Simulation summary

We ran r2SCAN on Ni5Be (space group Cmmm) and found that its net magnetization is 0.42 μB/atom.
We ran r2SCAN on orthorhombic palladium boride (Pd<sub>3</sub>B) (space group Pnma) and found that its average volume per atom is 12.7 Å^3/atom. Experiment gives it a volume of 12.49 Å³/atom (diffraction).
When cubic perovskite CsCaF3 (space group Pm-3m) is calculated with a hybrid's calculation of manganese's light (HSE06 ΔSCF on r²SCAN+U's structure, scaled to measurement), the emission energy E<sub>em</sub> of Mn²⁺ is 2.31 eV.
When the (001) surface plane of tetragonal hafnium copper antimonide (Hf<sub>2</sub>CuSb<sub>3</sub>) (space group P-4m2) is calculated with PBE, the surface energy γ is 0.67 J/m^2.
When the (110) surface plane of cubic intermetallic MnGa<sub>4</sub> (space group Im-3m) (another termination, nonmagnetic calculation) is calculated with r2SCAN, the surface energy γ is 1.42 J/m^2.
We ran r2SCAN on orthorhombic barium zinc sulfide (BaZn<sub>2</sub>S<sub>3</sub>) (space group Cmcm) and found that its calculated lowest direct bandgap is 2.98 eV.
We ran r2SCAN on the (100) surface plane of orthorhombic barium nickel germanide (BaNiGe) (space group Pnma) (NM calculation) and found that its vacuum work function is 3.34 eV.
We ran r2SCAN on rhombohedral sodium magnesium hydride (NaMgH<sub>3</sub>) (space group R-3c) and found that its theoretical density is 1.51 g/cc, its formation energy with respect to competing phases is -13 meV atom⁻¹ and its cohesive energy is 2.25 eV/atom.
We ran VASP (PBE) on a 2H-AlGaN<sub>2</sub> voltage-blocking layer 8 µm thick with 1e16 cm-3 doping and found that its breakdown voltage V<sub>B</sub> is 1880 V, its log10(J<sub>tunnel</sub>) at V<sub>BR</sub> is -4.96 A/cm² and its impact ionisation threshold for holes is 4.01 eV.
We ran r²SCAN+rVV10 on the (001) surface of BaIr2P2 (space group I4/mmm) (another cut) and found that its surface energy γ is 1.00 J/m^2.
When hexagonal intermetallic LiPt (space group P-6m2) is calculated with r2SCAN, the net magnetization is 0.00 μB/atom.
We ran r²SCAN+rVV10 on monoclinic lithium technetium oxide (Li<sub>3</sub>TcO<sub>5</sub>) (space group Pc) and found that its calculated E<sub>gap</sub> is 1.88 eV.